Calculated properties

In experiments on Ni3Pb2S2 (R-3m), the volume is 17.51 Å³/atom (diffraction).
Task: estimate the DFT (r2SCAN) result for Ni3Pb2S2 in I213.
Answer: average volume per atom 18.5 Å^3/atom

Q: What does DFT (r2SCAN) give for BeB3O5F in #4?
A: The average volume per atom is 8.0 Å^3/atom.

Q: What does PBE0 give for KScS2O8 in #5?
A: The average volume per atom is 13.8 Å^3/atom.

Q: What does r2SCAN+rVV10 give for CsBOS in #62?
A: The average volume per atom is 23.2 Å^3/atom.

Q: What does vdW-DF-cx give for CsRbO in C2/m?
A: The average volume per atom is 30.9 Å^3/atom.

Q: What does DFT (r2SCAN) give for Fe2Co4SiAs in P4/mmm?
A: The average volume per atom is 11.5 Å^3/atom.

Q: What does DFT (PBE) give for Ti3Sr4O10 in #139?
A: The average volume per atom is 12.9 Å^3/atom.

Task: estimate the DFT (PBE) result for NaAg2AlF6 in Fm-3m.
Answer: average volume per atom 13.2 Å^3/atom

Task: estimate the DFT (r2SCAN) result for Be4Sc3Ge4 in #164.
Answer: average volume per atom 15.7 Å^3/atom

Task: estimate the DFT (r2SCAN) result for Ti2Ga2Al3Ge in P-4m2.
Answer: average volume per atom 15.5 Å^3/atom

In experiments on PtK2S2 (Immm), the volume is 23.82 Å³/atom (diffraction).
Task: estimate the DFT (r2SCAN) result for PtK2S2 in #71.
Answer: average volume per atom 24.2 Å^3/atom

Q: What does r2SCAN+D4 give for SiHIF2 in #4?
A: The average volume per atom is 21.3 Å^3/atom.

Task: estimate the r2SCAN+rVV10 result for Hf3ScN5 in #8.
Answer: average volume per atom 12.7 Å^3/atom

Q: What does r2SCAN+rVV10 give for GaZnMn4Y3 in #12?
A: The average volume per atom is 19.5 Å^3/atom.

When VCl3 (R-3) is measured, the volume is 22.62 Å³/atom (diffraction).
Task: estimate the r2SCAN+rVV10 result for VCl3 in Fddd.
Answer: average volume per atom 22.7 Å^3/atom

Q: What does DFT (r2SCAN) give for Lu2In3 in P4/m?
A: The average volume per atom is 24.4 Å^3/atom.

Q: What does DFT (r2SCAN) give for Tc2PbO6 in #123?
A: The average volume per atom is 12.8 Å^3/atom.

As measured, Mn2O3 (Ia-3) has a volume of 10.45 Å³/atom (diffraction).
Task: estimate the hybrid DFT (HSE06) result for Mn2O3 in #15.
Answer: average volume per atom 10.4 Å^3/atom

In the lab, AuNa3O2 (P42/mnm) shows a volume of 17.97 Å³/atom (diffraction).
Q: What does DFT (r2SCAN) give for AuNa3O2 in #69?
A: The average volume per atom is 17.9 Å^3/atom.

Task: estimate the DFT (r2SCAN) result for monoclinic double perovskite FeCoLa2O6.
Answer: average volume per atom 11.6 Å^3/atom

Q: What does DFT (r2SCAN) give for Mn2OSe in #33?
A: The average volume per atom is 17.6 Å^3/atom.

Q: What does r2SCAN+rVV10 give for Tl4InAs3 in Pc?
A: The average volume per atom is 28.9 Å^3/atom.

Task: estimate the DFT (r2SCAN) result for MnH2 in #136.
Answer: average volume per atom 7.4 Å^3/atom

Task: estimate the r2SCAN+U result for Cs3NiO4 in #1.
Answer: average volume per atom 23.6 Å^3/atom

Q: What does DFT (PBE) give for PtMgBa in #62?
A: The average volume per atom is 27.0 Å^3/atom.

Task: estimate the HSEsol result for NbS4 in C2/c.
Answer: average volume per atom 23.8 Å^3/atom

Experiment gives MnAs (Pnma) a volume of 16.73 Å³/atom (diffraction).
Q: What does DFT (PBE) give for hexagonal MnAs?
A: The average volume per atom is 15.9 Å^3/atom.

Task: estimate the r2SCAN+D4 result for (C4H8S2)(Br2) in #2.
Answer: average volume per atom 13.1 Å^3/atom

Task: estimate the rev-vdW-DF2 result for KAsSeS in #6.
Answer: average volume per atom 29.7 Å^3/atom

Task: estimate the r2SCAN+rVV10 result for CoTl2Br4 in #11.
Answer: average volume per atom 31.5 Å^3/atom

Q: What does r2SCAN+U give for Mn5Cs9F24 in #47?
A: The average volume per atom is 19.6 Å^3/atom.

Q: What does DFT (PBE) give for Mo2CrB2 in P4/mbm?
A: The average volume per atom is 10.6 Å^3/atom.